{"compound": "SmAgS2", "space_group": "I41md, tetragonal", "method": "r2SCAN", "V/N [Å^3/atom]": 23}
{"compound": "TaSi2", "space_group": "Fddd", "method": "r2SCAN", "shear modulus of elasticity [GPa]": 127, "elastic modulus (E) [GPa]": 307, "observed": "TaSi2 (P6422): shear modulus = 151 GPa (295 K, resonant ultrasound spectroscopy), Young's modulus = 359 GPa (295 K, resonant ultrasound spectroscopy)"}
{"compound": "thortveitite-type In2Si2O7", "method": "r2SCAN", "magnetization M [μ_B/atom]": 0.0}
{"compound": "CaNi2Si2", "space_group": "I4/mmm, tetragonal", "system": "elements: metals", "method": "r2SCAN", "lowest E_f (antisite pair) [eV]": 1.76}
{"compound": "Sr8HfIr4Ta3O24", "space_group": "P-1, triclinic", "method": "r2SCAN", "V/N [Å^3/atom]": 13}
{"compound": "InS", "space_group": "R3m, rhombohedral", "method": "r²SCAN+rVV10", "B_0 [GPa]": 31}
{"compound": "Li2BaGeTe4", "space_group": "I-42m, tetragonal", "method": "r²SCAN+rVV10", "formation enthalpy [eV/atom]": -1.0}
{"compound": "Pd2Ir3Te9(001)", "space_group": "Cmcm, orthorhombic", "method": "RPBE", "E_ads of CO (RPBE) [eV]": -0.53, "E_ads of COOH (RPBE) [eV]": 0.03, "DFT-RPBE adsorption energy of CO relative to that of COOH [eV]": -0.56}